Calculated properties

Sb2Y3Al3N8 in Pm by PET-OMat-S+D3(BJ) (machine-learned potential) -> volume 14.0 Å³/atom
zincblende MgSe by DFT-PBEsol -> volume 26.2 Å³/atom
CsLi2I3 in Immm by DFT-PBE -> volume 38.1 Å³/atom
A-type Y2O3 in P-3m1 by DFT-r2SCAN -> volume 13.5 Å³/atom [experiment: Y2O3 (Ia-3): volume 15.07 Å³/atom (298 K, diffraction)]